Calculated properties

crystal, symmetry, system, theory, volume [Å³ per atom], experimental value
α-cristobalite silica, -, -, CHGNet 0.3.0 (machine-learned potential), 16, "volume 14.36 Å³/atom (301 K, diffraction)"
tetragonal lanthanum oxytelluride, "I4/mmm, no. 139", -, DFT-PBE, 23, volume 22.13 Å³/atom (diffraction)
Ti4CN3, R-3m, -0.75% biaxial strain in the (0001) plane, DFT-PBEsol, 9, -
orthorhombic HfTa₃NbC₅, "Imm2, no. 44", (001) in-plane biaxial strain of -0.75%, PET-OMat-S (machine-learned potential), 11, -
Na3AlP2, C2/c, -, PET-OMat-S+D3(BJ) (machine-learned potential), 21, Na3AlP2 (Ibam): volume 22.63 Å³/atom (diffraction)
orthorhombic Lu₂TaNbO₈, "Immm, no. 71", -, DFT-PBEsol, 13, -
monoclinic Si₆C₅Ge, "Cm, no. 8", -, DFT-PBE, 12, -
rhombohedral carbon, "R3̄m, no. 166", (0001) in-plane biaxial strain of -3%, rev-vdW-DF2, 8, unstrained C (Fd-3m): volume 5.67 Å³/atom (diffraction)
rhombohedral InAl₃P₂As₂, "R3m, no. 160", under 2 GPa, DFT-PBEsol, 22, -
cubic silver niobate, -, -, DFT-PBEsol, 12, "AgNbO3 (Pbcm): volume 12.15 Å³/atom (292 K, diffraction)"
tetragonal tin disulfide, "I4̄2d, no. 122", (001) in-plane biaxial strain of -1.2%, DFT-PBE, 31, -
Pb2SnTiO6, P4/mmm, -, DFT-PBEsol, 13, -
cubic YAg₃C, "Pm3̄m, no. 221", -, DFT (LDA), 16, -
tetragonal Cu₂In₅, "I4/mmm, no. 139", under 6 GPa, DFT-PBE, 20, -
Co2Ni2GeSi3, Pm, -, MACE-MPA-0 (machine-learned potential), 12, -
ZB gallium arsenide, -, (110) in-plane biaxial strain of +1.2%, PET-MAD-S 1.6 (machine-learned potential), 23, unstrained GaAs (F-43m): volume 22.59 Å³/atom (diffraction)